First-principles data

With PET-OMAD-S (machine-learned potential), we obtain for ordered In0.2Al0.8Sb (#44) (remark: without LO-TO splitting) a maximum zone-center phonon frequency (no LO-TO splitting) of 319 1/cm.
With MACE-MPA-0 (machine-learned potential), we obtain for GeSi3 (R-3m) (remark: without LO-TO splitting) a maximum zone-center phonon frequency (no LO-TO splitting) of 405 1/cm. In experiments on Si0.75Ge0.25 (diamond-type random alloy, Fd-3m), the highest zone-centre phonon is 502 cm⁻¹ (film, 300 K, Raman scattering).